First-principles data

## In$_6$La [P4/nbm], under uniaxial strain of +1.5% in the [100] direction
DFT (PBEsol) results
lattice parameter c: 8.517 angstrom
mass density: 7.363 g/cm^3
mean nearest-neighbour distance: 2.926 angstrom
shortest In–neighbor distance in the first coordination shell: 2.741 angstrom
longest In bond length in the first coordination shell: 3.491 angstrom
average transverse strain: -0.273 %

## AlGa$_2$In$_2$P$_5$ [R3m], P = 1.5 GPa
SCAN results
atomic volume: 21.9 Å3/atom

## MoSiC2 [P3m1], +0.8% biaxial strain in the (0001) plane
DFT (PBEsol) results
remark: doubtful
DOS near E$_F$ (about ±0.2 eV): 0.292 states/eV per atom

## YAlO$_3$ [P3m1]
DFT (LDA) results
heat of formation: -3.42 eV atom⁻¹
observed: YAlO3 (perovskite, Pnma): formation enthalpy = -1813.4 kJ/mol (298 K)

## MnKRbF$_4$ [I4mm]
DFT (LDA) results
remark: doubtful: it includes the strain energy of another functional's geometry
heat of formation: -2.75 eV atom⁻¹

## Al$_2$RhRu [Fm$\bar{3}$m], keeping the RuCoAl$_2$ lattice
DFT (PBEsol) results
B$_0$: 288 GPa

## ScB$_5$N$_6$ [R32], P = 1.5 GPa
hybrid DFT (HSE06) results
calculated VBM–CBM gap: 3.67 eV

## HfSiO4 [P-3m1]
DFT (PBE) results
heat of formation: -2.93 eV atom⁻¹
observed: HfSiO4 (I41/amd): formation enthalpy = -2050 kJ/mol (powder, 298 K, drop solution calorimetry)

## TiTeSe$_4$ [Cmmm], P = 1.5 GPa
DFT (PBEsol) results
lattice constant a: 8.758 angstrom
lattice parameter b: 8.903 angstrom
lattice parameter c: 3.835 angstrom
mass density: 5.457 g/cm^3
mean nearest-neighbour distance: 2.547 angstrom
mean Ti-site bond distance (CN = 6): 2.512 angstrom

## GeSi2N4 [Cc], +1% biaxial strain in the (010) plane
DFT (PBE) results
ΔE vs. the undeformed cell: 2.830 meV/atom
average of the two in-plane principal stresses (tension taken as positive): 4.751 GPa

## SbBiN$_2$O [Cc], [010]–[001] shear strain: +3.6%
DFT (PBEsol) results
mean nearest-neighbour distance: 2.113 angstrom
shortest N–neighbor distance in the first coordination shell: 2.098 angstrom
longest N bond length in the first coordination shell: 2.492 angstrom

## TiZr$_2$HfO$_8$ [C222], -3% equibiaxial strain in (001)
PET-OMat-S (machine-learned potential) results
atomic volume: 13.4 Å3/atom

## Al$_5$Mg$_2$ [I4/mmm], under uniaxial strain of +1.2% in the [110] direction
WC results
DOS near E$_F$ (about ±0.2 eV): 0.386 states/eV per atom

## cubic disilver oxide [Pn$\bar{3}$m]
DFT (PBEsol) results
remark: without LO-TO splitting
highest Γ-point phonon frequency: 566 1/cm
observed: highest zone-centre phonon = 540 cm⁻¹ (powder, 300 K, far-infrared absorption)

## Al$_4$P$_3$As [Amm2], under uniaxial strain of -1.2% in the [010] direction
GW (G0W0@PBE) results
calculated VBM–CBM gap: 2.00 eV

## W$_4$NbC$_5$ [P$\bar{6}$m2]
DFT (r2SCAN) results
remark: doubtful: it includes the strain energy of another functional's geometry
heat of formation: -0.22 eV atom⁻¹